Calculated properties

Within HSE06 hybrid DFT, enargite Cu3AsS4 is found to have a calculated minimum direct band gap of 0.94 eV. Measurements on it find a smallest direct gap of 1.44 eV (optical and photocurrent spectra). Within r2SCAN meta-GGA, Ba2Zr7O16 [R-3] is found to have a formation energy from the elements of -3.65 eV/atom.